compound	symmetry	system	functional	remark	result	measured
AgIn2Ni	P3m1	-	rSCAN	doubtful	Fermi velocity averaged over the Fermi surface 6.049 10⁵ m/s	-
SSeSrZn	R3m	-	HSE	-	calculated bandgap 2.69 eV	-
AsW	I4_1md	-	r²SCAN	-	frequency of the lowest Γ-point optical mode (negative values denote imaginary frequencies) 99.56 1/cm	-
Cs2NaScCl6 double perovskite	Fm-3m	+1% biaxial strain in the (001) plane	r²SCAN	doubtful: the result may have an error that comes from the set-up or the analysis	conduction-band effective mass 3.23 m0	-
CoO2Rb	P6_3/mmc	-	r²SCAN	-	conduction-band effective mass 1.50 m0	-
MnPt2Zn	R-3m	-	PBEsol+DMFT	-	largest local d moment surviving at long times in the paramagnet 3.895 μ_B; highest instantaneous on-site magnetic moment of the d electrons 3.995 μ_B	-
BiCuO2	R-3m	-	HSE	-	conduction-band effective mass 0.43 m0	-
C12H10Cl2HgN2O4	P-1	at 0.5 GPa	PET-OMat-S+D3(BJ) (machine-learned potential)	-	cell volume per atom 10.9 Å³/atom	C12H10Cl2HgN2O4 (P-1) at ambient pressure: volume 11.63 Å³/atom (298 K, diffraction)
F2PdSSe5	P1	-	rev-vdW-DF2	-	conduction-band effective mass 0.78 m0	-
ordered Hf0.5Zr0.5Se5	Amm2	-	r2SCAN+D3(BJ)	-	a-axis lattice constant 12.33 angstrom; unit cell dimension b 3.693 angstrom; lattice parameter c 13.75 angstrom; mass per unit volume 5.617 g/cm3; mean NN distance 2.540 angstrom; shortest center-to-vertex distance in the Hf coordination polyhedron 2.713 angstrom	-
ordered Cd0.8Hg0.2S0.8Te0.2	Cm	+1.6% (001) biaxial strain	HSE	-	a-axis lattice constant 14.35 angstrom; unit cell dimension b 4.339 angstrom; lattice parameter c 10.40 angstrom; mass per unit volume 5.441 g/cm3; mean NN distance 2.593 angstrom; shortest center-to-vertex distance in the S coordination polyhedron 2.560 angstrom	-
CuO7S2	P-1	at 9 gigapascals	PBEsol+SOC	-	net spin moment 0.10 μB per atom	-
ordered SrMgZn0.5Hg1.5Si2	Pm	-	PET-OMAD-S (machine-learned potential)	-	cell volume per atom 21.4 Å³/atom	-
Co4PdPt	P3m1	fixed FeCo4Pd cell	GGA-PBEsol	-	mean NN distance 2.418 angstrom; Pt-site bond length averaged over the 12 nearest neighbours 2.616 angstrom	-
cubic Hf3N4	I-43d	-2.4% uniaxial strain along [111]	MGGAC	-	calculated bandgap 1.58 eV	unstrained Hf3N4 (I-43d): band gap 1.8 eV (at an unstated temperature, by x-ray absorption and emission)
SrZrO3 (SZO)	Pnma	under uniaxial strain of +2.4% in the [100] direction	r²SCAN	-	E_strained − E_unstrained 5.303 meV/atom; axial stress under uniaxial loading (tensile positive) 5.117 GPa	-
ordered Ba0.5Ca0.5AgAs	P-3m1	under uniaxial strain of +0.75% in the [11-20] direction	HSE	-	calculated smallest direct gap 0.495 eV; E_strained − E_unstrained 0.434 meV/atom; axial stress under uniaxial loading (tensile positive) 0.760 GPa	-
C14H10B2Cl4O4	P-1	-	rVV10	-	incompressibility 13 GPa	-
D03 Cu3Sn	-	-	GGA-PBEsol	-	cell volume per atom 13.9 Å³/atom	Cu3Sn (Cmcm): volume 14.29 Å³/atom (293 K, diffraction)
IrCo2NiAl4	R-3m	-	r²SCAN	-	cell volume per atom 12.2 Å³/atom	-
Ag2Nb5	I4/mmm	-1.2% (110) biaxial strain	r²SCAN	-	a-axis lattice constant 3.362 angstrom; lattice parameter c 21.84 angstrom; mass per unit volume 9.157 g/cm3; mean NN distance 2.777 angstrom; shortest center-to-vertex distance in the Ag coordination polyhedron 2.763 angstrom; first-shell Ag bond distance (max.) 3.362 angstrom	-
AuSr2Zn	P2_1/m	+0.75% (001) biaxial strain	GGA-PBEsol	-	density of states N(E) averaged over approximately EF ± 0.2 eV 0.651 states/eV per atom; E_strained − E_unstrained 0.447 meV/atom; ⟨σ∥⟩ (tension positive) 0.290 GPa	-
AuCdSc	P4/mmm	-	r²SCAN	-	ΔEf -0.54 eV/atom	-
Hf2ReS3Se3	Cm	+0.5% (001) biaxial strain	HSE06+D3(BJ)	-	cell volume per atom 20.5 Å³/atom	-
LuOI	P4/nmm	on the lattice of NpOI	rVV10	-	incompressibility 25 GPa	-
GeO6PbTe	P-6c2	-	r²SCAN	-	ΔEf -1.50 eV/atom	-
PuPt	Pm-3m	-	DFT-LDA	-	net spin moment 2.64 μB per atom	PuPt (CrB type, Cmcm): saturation moment per atom 0.1 μB (approximate, magnetization)
C2H4N2O2	P2_1/c	-	HSE06+D3	-	calculated smallest direct gap 4.953 eV; directionally averaged hole effective mass (harmonic mean) 2.478 m0	-
ordered BaI1.5Br0.5	P-3m1	-	MN12-SX	-	calculated bandgap 3.31 eV	-
Ag2Cl6Ir	R-3	-	DFT-LDA	-	elastic constant C33 37.01 GPa; elastic constant C44 14.11 GPa; Poisson's ratio (Voigt–Reuss–Hill average) 0.331	-
Nb3B4	Immm	+2.4% biaxial strain in the (010) plane	LDA (VWN)	-	density of states N(E) averaged over approximately EF ± 0.2 eV 0.302 states/eV per atom	-
C3Hf4N	Cmmm	-	rMS-RPBEl	-	ΔEf -1.22 eV/atom	-